Calculated properties

## Cu3Au-type Pt3Zn
DFT-LDA results
remark: doubtful
mean carrier speed at the Fermi energy: 4.208 10⁵ m/s

## GeSiO4 in P21, at 12 GPa
DFT (PBEsol) results
electron band mass: 0.45 mₑ

## O6 Pb2 Ti1 Zr1 in Pmm2, -4.5% uniaxial strain along [010]
DFT (PBEsol) results
lattice parameter a: 4.005 Å
b: 7.583 Å
length of lattice vector c: 4.494 Å
ρ: 7.901 g/cc
average nearest-neighbour interatomic distance: 2.021 Å
minimum first-shell coordination distance d_min of Zr: 1.951 Å

## ordered Ge0.375Si0.625 in P3m1
GFN1-xTB (tight binding) results
atomic volume: 23 Å3/atom

## B2 MgPd
r2SCAN+rVV10 results
atomic volume: 16 Å3/atom
expt.: volume 15.78 Å³/atom (diffraction)

## In1 Sb1
SevenNet-l3i5 (machine-learned potential) results
atomic volume: 37 Å3/atom
expt.: volume 34.12 Å³/atom (diffraction)

## wurtzite GaAs, -0.75% biaxial strain in the (0001) plane
mBJ results
theoretical E_gap: 1.5 eV
expt.: unstrained GaAs (zincblende, F-43m): band gap 1.43 eV

## Hf1 N2 W1 in P3m1
DFT (PBEsol) results
atomic volume: 13 Å3/atom

## Mg5 O6 Zn1 in Cmmm, at 5 GPa
DFT (r2SCAN) results
electron band mass: 0.36 mₑ

## As1 Nb2 P3 Ta2 in C2
DFT (r2SCAN) results
atomic volume: 16 Å3/atom

## MnP-type FeP, +2.25% shear strain between [010] and [001]
PW91 results
magnetic moment: 0.0 μB per atom

## Bi1 Ca2 O6 Ta1 in Pmm2
rev-vdW-DF2 results
ρ: 5.702 g/cc
average nearest-neighbour interatomic distance: 2.060 Å
lattice parameter a: 3.896 Å
b: 7.789 Å
length of lattice vector c: 5.433 Å
Ca-site bond length averaged over the 6 nearest neighbours: 2.509 Å

## Mg2Bi in P6/mmm
DFT-LDA results
mean density of states in a window of roughly ±0.2 eV centred on E_F: 0.484 states/eV per atom
mean carrier speed at the Fermi energy: 9.603 10⁵ m/s

## Li1 Ru1 Sc2 in Fm-3m
DFT (r2SCAN) results
lowest q = 0 optical phonon frequency ν_opt (minus sign if imaginary): 154.9 cm⁻¹

## zinc-blende SiC, -1% biaxial strain in the (001) plane
DFT (PBEsol) results
ρ: 3.258 g/cc
average nearest-neighbour interatomic distance: 1.879 Å
minimum first-shell coordination distance d_min of Si: 1.879 Å
longest Si bond length in the first coordination shell: 1.879 Å
strain perpendicular to the (001) plane: 0.695 %
expt.: unstrained SiC (β (3C), F-43m): density 3.21 g/cm³ (293 K)

## rock-salt AgCl, +3% uniaxial strain along [001]
GFN1-xTB (tight binding) results
theoretical E_gap: 1.8 eV
expt.: unstrained AgCl (Fm-3m): band gap 3.2 eV (298 K)

## In4TeSeS2 in Fmm2
SevenNet-0 (machine-learned potential) results
atomic volume: 30 Å3/atom

## Cu2 La1 in P6/mmm, at 6 GPa
LAK results
mean density of states in a window of roughly ±0.2 eV centred on E_F: 0.569 states/eV per atom
mean carrier speed at the Fermi energy: 5.580 10⁵ m/s

## Fe2 Pd1 Pt1 in Pmm2
PET-OMat-S (machine-learned potential) results
formation energy per atom: -0.1 eV/atom

## Ge2Sb2Te5 in P-1, P-1 order with 50% unlike pairs
DFT (PBEsol) results
ρ: 6.344 g/cc
average nearest-neighbour interatomic distance: 2.873 Å
lattice parameter a: 7.336 Å
b: 7.340 Å
length of lattice vector c: 11.20 Å
expt.: Ge2Sb2Te5 (phase not stated): density 6.15 g/cm³ (approximate)

## SmS in Fm-3m, +2% uniaxial strain along [110]
DFT (PBEsol) results
atomic volume: 23 Å3/atom
expt.: unstrained SmS (Fm-3m): volume 23.15 Å³/atom (diffraction)

## As1 H1 Li4 in I4_1/a, -0.75% uniaxial strain along [001]
DFT (PBEsol) results
lowest q = 0 optical phonon frequency ν_opt (minus sign if imaginary): 74.28 cm⁻¹
direction-averaged optical dielectric constant: 7.433
polarization-averaged long-wavelength refractive index: 2.726

## O1 S3 Zn4 in P3m1, -1% biaxial strain in the (0001) plane
MACE-MPA-0 (machine-learned potential) results
atomic volume: 18 Å3/atom

## C4 Ge4 Si7 Sn1 in P3m1, at 5 GPa
DFT (PBEsol) results
remark: doubtful: the cells may differ in a second way, such as a distortion that only some of them made, so their differences needn't come from the stated change
mean density of states in a window of roughly ±0.4 eV centred on E_F: 0.288 states/eV per atom

## Ag1 Cu2 Pt1 in C2/m
EAM (force field) results
modulus of rigidity (Hill average): 41.53 GPa
Hill Young's modulus E_H: 112.4 GPa
Voigt-Reuss-Hill Poisson ratio ν_VRH: 0.353
polycrystalline P-wave velocity: 3.744 km s⁻¹
transverse wave speed c_T in a polycrystalline solid: 1.782 km s⁻¹
Debye temperature Θ_D from the average sound velocity: 249.7 K

## Hf1 Mg1 O3 in P4mm, on the lattice of MgTiO3
DFT (PBEsol) results
electron band mass: 0.38 mₑ

## Ca1 S6 Sn1 Ti2 in P4/mmm
PET-OMAD-S (machine-learned potential) results
formation energy per atom: -1.1 eV/atom

## cubic BaTiO3
DFT (PBE) results
electron band mass: 0.61 mₑ
expt.: BaTiO3 (P4mm): electron mass 6.5 m_e (n-type)

## Ca1 Cd1 Mg2 O4 in Cm
SevenNet-0 (machine-learned potential) results
atomic volume: 15 Å3/atom

## calomel (HgCl)
r2SCAN+D3(BJ) results
lowest q = 0 optical phonon frequency ν_opt (minus sign if imaginary): 40.57 cm⁻¹

## ordered Si0.5Ge0.5 in Imm2
GFN1-xTB (tight binding) results
atomic volume: 23 Å3/atom

## Cd1 Pb1 Te2 in R-3m
DFT (r2SCAN) results
atomic volume: 31 Å3/atom